Simulation summary

compound & symmetry & case & method & result & measured \\
\hline
hexagonal lanthana & P-3m1 & -3.6% uniaxial strain along [0001] & LAK & hole effective mass (harmonic mean over directions) 1.851 m₀; elastic strain energy 6.706 meV/atom; uniaxial stress (tension positive) -3.170 GPa & - \\
MgZnO2 & P4/mmm & - & DFT (PBE) & hole effective mass (harmonic mean over directions) 0.762 m₀ & - \\
defect chalcopyrite CdGa2S4 & I-4 & - & BLYP+D3(BJ) & hole effective mass (harmonic mean over directions) 0.503 m₀ & hole mass = 0.59 m_e (single crystal, 10 K, analysis of measured exciton spectra) \\
zinc blende ZnS & - & - & DFT (LDA) & hole effective mass (harmonic mean over directions) 0.338 m₀ & hole mass = 0.59 m_e (zincblende, 300 K) \\
ScGaN2 & R-3m & at 16 GPa & TASK & hole effective mass (harmonic mean over directions) 0.663 m₀ & - \\
rock salt lithium iodide & - & +1.5% biaxial strain in the (001) plane & DFT (PBE) & hole effective mass (harmonic mean over directions) 0.673 m₀ & - \\
Ga2AlP2N & I-4m2 & - & DFT (LDA) & hole effective mass (harmonic mean over directions) 0.261 m₀; Voigt–Reuss–Hill shear modulus 57.46 GPa; E_VRH 147.8 GPa; elastic constant C11 209.6 GPa; elastic constant C12 50.13 GPa & - \\
c-boron nitride & - & -1% biaxial strain in the (111) plane & PW91 & hole effective mass (harmonic mean over directions) 0.525 m₀; elastic strain energy 4.101 meV/atom; average in-plane stress (σxx + σyy)/2 (tensile > 0) -10.83 GPa & - \\
greenockite (cadmium sulphide) & - & - & SCAN & hole effective mass (harmonic mean over directions) 0.391 m₀ & hole mass = 0.8 m_e (300 K) \\
calcite-type zinc carbonate & - & - & PBE+D3(BJ) & hole effective mass (harmonic mean over directions) 1.675 m₀ & - \\
sphalerite-type cadmium telluride & - & +1% biaxial strain in the (001) plane, other dimensions held & DFT (PBEsol) & hole effective mass (harmonic mean over directions) 0.127 m₀; elastic strain energy 1.770 meV/atom; average in-plane stress (σxx + σyy)/2 (tensile > 0) 0.857 GPa & unstrained CdTe (F-43m): hole mass = 0.72 mₑ (of the heavy hole) \\
Rb4IBr3 & Pm-3m & - & DFT (PBEsol) & hole effective mass (harmonic mean over directions) 1.183 m₀; Voigt–Reuss–Hill shear modulus 6.40 GPa; E_VRH 16.48 GPa; max. Γ phonon freq. (computed cell) 106.2 cm⁻¹; enthalpy of mixing ΔH_mix from the Fm-3m end members RbI and RbBr 13.38 meV/atom; VRH Poisson's ratio 0.287 & - \\